How well do first-principles methods describe CsCO2N6 (P21/c)?

### Volume
| source | value | notes |
|---|---|---|
| DFT-r2SCAN | 15.74 Å³/atom | calculated |
| expt. | 15.32 Å³/atom | 173 K, diffraction |